First-principles data

We ran SCAN on chalcopyrite silver selenogallate and found that its volume is 25 Å^3/atom. In the lab, it shows a volume of 24.42 Å³/atom (diffraction).
We ran r2SCAN+D4 on mohite (dicopper tin trisulfide) and found that its volume is 20 Å^3/atom. Experimentally, it has a volume of 20.06 Å³/atom (293 K, diffraction).